Computed values

Calculations on YbAl2S4 in Cccm with r2SCAN yield a B/G of 1.63, a speed of longitudinal sound waves of 4.63 km/s, a sound velocity v_T (shear mode) of 2.69 km/s, a mean acoustic wave velocity of 2.99 km/s, a characteristic Debye temperature Θ of 319 K and a lower limit of lattice thermal conductivity of 0.72 W/m-K.
With r2SCAN+rVV10, we obtain for BaGd2S4 in Pnma a ΔE to next VB (same spin) of 0.00 eV.
Calculations on C15 TiCo2 in Fd-3m with r2SCAN yield a bulk modulus B of 178 GPa.
Calculations on Y2Zn2In in P4/mbm with r2SCAN yield an elastic stiffness constant C11 of 120 GPa, an elastic stiffness constant C12 of 26.8 GPa, an elastic stiffness constant C13 of 63.6 GPa, an elastic stiffness constant C33 of 81.0 GPa, an elastic stiffness constant C44 of 54.9 GPa and an elastic stiffness constant C66 of 45.1 GPa.
With r2SCAN+U, we obtain for LiCrSnCl6 in P-31c a mean Bader basin volume V_Bader of Li of 3.6 Å³, a mean Bader basin volume V_Bader of Cr of 9.2 Å³, a mean Bader basin volume V_Bader of Sn of 22.4 Å³ and a mean Bader basin volume V_Bader of Cl of 29.4 Å³.
With r2SCAN, we obtain for LaNi5Sn2 in Immm a Sn 5s electron count per atom (filled states) of 1.5, a barycentre of the filled part of the Sn 5s band referenced to the Fermi energy of -7.90 eV, a Sn 5p electron count per atom (filled states) of 2.9 and a barycentre of the filled part of the Sn 5p band referenced to the Fermi energy of -3.29 eV.
With r2SCAN, we obtain for Fe2CoAuN in P4/mmm an unscreened Drude plasma frequency ħω_p of 3.62 eV, a lowest unscreened intraband plasma energy over electric-field directions of 3.48 eV, a lowest plasmon excitation energy of 10.61 eV, an α_s (opaque sample) of 48 %, a VLT (10 nm film) of 27 % and a spectral width of the indefinite-permittivity range of 0.00 eV.
Calculations on Y4Pt2Ag in R-3m with r2SCAN yield a plasma frequency ω_p of 3.67 eV, a √⟨v_F²⟩ of 4.42 ×10⁵ m/s, a bulk resistivity × electron mean free path of 16.6 ×10⁻¹⁶ Ω m², a ħω_p,min of 3.63 eV, a maximum plasma frequency of 3.76 eV and a resistivity–mean free path product along the best axis of 15.9 ×10⁻¹⁶ Ω m².
With r2SCAN, we obtain for ordered Mg0.5Zn0.5Ga2 in Pmmm a 3d-projected local density of states at the Fermi level per eV per zinc atom of 0.011, a 4s-projected local density of states at the Fermi level per eV per gallium atom of 0.11 and a 4p-projected local density of states at the Fermi level per eV per gallium atom of 0.31.
With r2SCAN, we obtain for ordered FeTe1.5S0.5 in Pm an elastic stiffness constant C44 of 30.2 GPa, an elastic stiffness constant C55 of 30.4 GPa, an elastic stiffness constant C66 of 24.6 GPa, an elastic stiffness constant C15 of 15.8 GPa, an elastic stiffness constant C25 of 5.6 GPa and an elastic stiffness constant C35 of 21.8 GPa.
Calculations on EuBS3O12 in C2/c with r2SCAN yield a volume per atom of 12.8 A^3/atom. As measured, EuBS3O12 (C2/c) has a volume of 12.65 Å³/atom (300 K, diffraction).
With HSE06, we obtain for C6H15NO4 in C2 a calculated direct gap E_g^dir of 6.50 eV and a calculated SOC-corrected band gap of 6.39 eV.
With r2SCAN, we obtain for ordered Ba1.5Sr0.5Ga in Pmc2_1 a volume per atom of 39.5 A^3/atom.
With r2SCAN, we obtain for ordered Ta0.5Nb0.5IrGe in Pm an elastic stiffness constant C44 of 104 GPa, an elastic stiffness constant C55 of 104 GPa, an elastic stiffness constant C66 of 62.7 GPa, an elastic stiffness constant C15 of 0.0 GPa, an elastic stiffness constant C25 of 0.0 GPa and an elastic stiffness constant C35 of 0.0 GPa.
With r2SCAN+rVV10, we obtain for Sr6Te5 in C2/m a calculated band-gap energy of 0.36 eV.
Calculations on CaLaAuSi3 in Fmmm with r2SCAN yield a mean Bader basin volume V_Bader of Ca of 14.2 Å³, a mean Bader basin volume V_Bader of La of 22.5 Å³, a mean Bader basin volume V_Bader of Au of 29.5 Å³ and a mean Bader basin volume V_Bader of Si of 21.7 Å³.
With r2SCAN, we obtain for Ta2CrAl3 in R-3m a mean Bader basin volume V_Bader of Ta of 18.6 Å³, a mean Bader basin volume V_Bader of Cr of 23.6 Å³ and a mean Bader basin volume V_Bader of Al of 10.6 Å³.
With r2SCAN, we obtain for ScPd2Au2 in C2/m an unscreened Drude plasma frequency ħω_p of 3.87 eV, a lowest unscreened intraband plasma energy over electric-field directions of 3.13 eV, a lowest plasmon excitation energy of 10.06 eV, an α_s (opaque sample) of 45 %, a VLT (10 nm film) of 22 % and a spectral width of the indefinite-permittivity range of 0.00 eV.
Calculations on Li3Fe2HP4O14 in P-1 with r2SCAN+U yield an O 2p electron count per atom (filled states) of 5.1 and a centroid of the occupied O 2p PDOS (E_VBM = 0) of -4.35 eV.
Calculations on VCo2Zn in P4/mmm with r2SCAN yield a R at λ = 450 nm of 58 %, a R at λ = 550 nm of 57 %, a R at λ = 633 nm of 56 % and a R at λ = 650 nm of 57 %.
Calculations on Ca8In2Bi in C2/m with r2SCAN yield a principal EFG component V_zz at the In site of -9.06 ×10²¹ V/m², an asymmetry parameter η of the In EFG tensor of 0.49, an In quadrupolar coupling constant C_Q (absolute value) of 169 MHz, a highest zero-field quadrupole resonance frequency of the In nuclei of 27.6 MHz, a principal EFG component V_zz at the Bi site of -13.1 ×10²¹ V/m² and an asymmetry parameter η of the Bi EFG tensor of 0.74.
Calculations on Ca3Au4Zn4 in Immm with r2SCAN yield a heat of formation of -0.62 eV per atom.
Calculations on CaNi4Ir2 in I4/mmm with r2SCAN yield a shear modulus G of 83.8 GPa, a modulus of elasticity in tension of 218 GPa, a ν of 0.30, a ρ of 11.4 g cm⁻³, a bulk modulus (K) of 183 GPa and a Ranganathan–Ostoja-Starzewski anisotropy index of 0.32.
Calculations on AlVO4 (aluminum vanadate) in Cmcm with r2SCAN yield an elastic stiffness constant C44 of 93.7 GPa, an elastic stiffness constant C55 of 65.3 GPa and an elastic stiffness constant C66 of 71.4 GPa.
With r2SCAN+U, we obtain for CuIn2PuO8 in P-1 a calculated band-gap energy of 0.51 eV.
Calculations on ZrTaRu in Cmcm with r2SCAN yield a Ta quadrupolar coupling constant C_Q (absolute value) of 742 MHz, a highest zero-field quadrupole resonance frequency of the Ta nuclei of 153 MHz, a principal EFG component V_zz at the Ru site of -1.94 ×10²¹ V/m², an asymmetry parameter η of the Ru EFG tensor of 0.82, a Ru quadrupolar coupling constant C_Q (absolute value) of 21.5 MHz and a highest zero-field quadrupole resonance frequency of the Ru nuclei of 5.87 MHz.
Calculations on D019 MoCo3 with r2SCAN yield a principal EFG component V_zz at the Mo site of 3.48 ×10²¹ V/m², an asymmetry parameter η of the Mo EFG tensor of 0.94, a Mo quadrupolar coupling constant C_Q (absolute value) of 1.85 MHz, a highest zero-field quadrupole resonance frequency of the Mo nuclei of 0.494 MHz, a principal EFG component V_zz at the Co site of 3.38 ×10²¹ V/m² and an asymmetry parameter η of the Co EFG tensor of 0.55.
With r2SCAN+rVV10, we obtain for Ba3ZnO in Pm-3m a 5d-projected local density of states at the Fermi level per eV per barium atom of 0.69, a 3d-projected local density of states at the Fermi level per eV per zinc atom of 0.007 and a 2p-projected local density of states at the Fermi level per eV per oxygen atom of 0.013.
Calculations on Ca3Au2Al9 in Immm with r2SCAN yield an optical absorption per unit volume of a small spherical particle in water between 400 and 700 nm of 12 μm²/μm³ and an optical absorption per unit volume of a small spherical particle in water between 700 and 1350 nm of 4.8 μm²/μm³.
Calculations on Fr3CrF7 in Pbam with r2SCAN+U yield an absolute value of the spin moment μ_S at the Cr site (SOC included) of 1.63 Bohr magnetons and a total m_s (with SOC) of 2.00 μB per formula unit.
Calculations on ordered Ta1.8Nb0.2O5 in I-4 with r2SCAN yield a mean net atomic charge of Ta from Bader analysis of 3.06 e, a mean net atomic charge of Nb from Bader analysis of 2.78 e and a mean net atomic charge of O from Bader analysis of -1.21 e.
With r2SCAN+U, we obtain for pyroxene NaGe2VO6 a Ge 4s electron count per atom (filled states) of 0.5, a centroid of the occupied Ge 4s PDOS (E_VBM = 0) of -8.96 eV, a Ge 4p electron count per atom (filled states) of 1.0, a centroid of the occupied Ge 4p PDOS (E_VBM = 0) of -5.87 eV, a V 3d electron count per atom (filled states) of 3.1 and a centroid of the occupied V 3d PDOS (E_VBM = 0) of -2.04 eV.